Computed values

- ZnTiZr (space group I4mm, #107): r²SCAN V/N 18 Å^3/atom
- Sc3In3ZrSe8 (space group R-3m): PBEsol V/N 25 Å^3/atom
- bct Si (space group I4/mmm, #139), under 4 GPa pressure: SCC-DFTB (tight binding) V/N 21 Å^3/atom; vs experiment: Si (Fd-3m) at ambient pressure: volume = 20.02 Å³/atom (298 K, diffraction)
- Cs3Au2I (space group Immm): rev-vdW-DF2 V/N 53 Å^3/atom
- Cd2NiCo (space group P4/mmm, #123): optB88-vdW V/N 15 Å^3/atom
- Sn4CuPd2 (space group R-3m, #166): HSE06 V/N 21 Å^3/atom
- InSi2 (space group R-3m, #166): OFR2 V/N 21 Å^3/atom
- 4H-Cu (space group P6_3/mmc, #194): CHGNet 0.3.0 (machine-learned potential) V/N 12 Å^3/atom; vs experiment: Cu (Fm-3m): volume = 11.79 Å³/atom (293 K, diffraction)
- PbIrZrLi (space group F-43m, #216): PBEsol V/N 17 Å^3/atom
- RuCuBi2O6 (space group R3), at 6 GPa: r²SCAN (remark: not the ground state; doubtful) V/N 12 Å^3/atom
- WYN3 (space group R3c, #161): r²SCAN V/N 12 Å^3/atom
- Ga3N2As (space group I-4m2, #119): PBEsol V/N 15 Å^3/atom
- ThSi2-type YSi2: rev-vdW-DF2 V/N 19 Å^3/atom; vs experiment: YSi2 (P6/mmm): volume = 17.71 Å³/atom (diffraction)
- ordered La3N2Se0.5S0.5 (space group C2/m, #12): PBEsol V/N 20 Å^3/atom
- galena (PbS), (111)-plane biaxial strain: +2%: LDA V/N 25 Å^3/atom; vs experiment: unstrained PbS (Fm-3m): volume = 25.86 Å³/atom (120 K, diffraction)
- ordered Mg0.2Hg0.8S0.2Te0.8 (space group I-4m2, #119), under 3 GPa pressure: PBEsol V/N 30 Å^3/atom